Calculated properties

W₄SO₇ (R3, no. 146) was studied in vdW-DF2, where its atomic volume equals 12.8 A^3/atom.
Mo₂Nb₂CN (P3m1, no. 156) was studied in PBEsol, where its formation energy from the elements equals -0.48 eV/atom.
CrPt3 (P63/mmc) (spins up-up-down-down) was studied in AM05, where its net magnetization equals 0.00 μ_B/atom. In experiments on CrPt3 (Pm-3m), the net moment is 0.63 μB/atom (from the magnetisation, on an annealed alloy).
Within HSE06, plutonium disilicide (Cmmm, no. 65) (remark: doubtful: the cell isn't fully relaxed) is found to have an atomic volume of 18.9 A^3/atom. Experimentally, PuSi2 (I41/amd) has a volume of 17.99 Å³/atom (diffraction).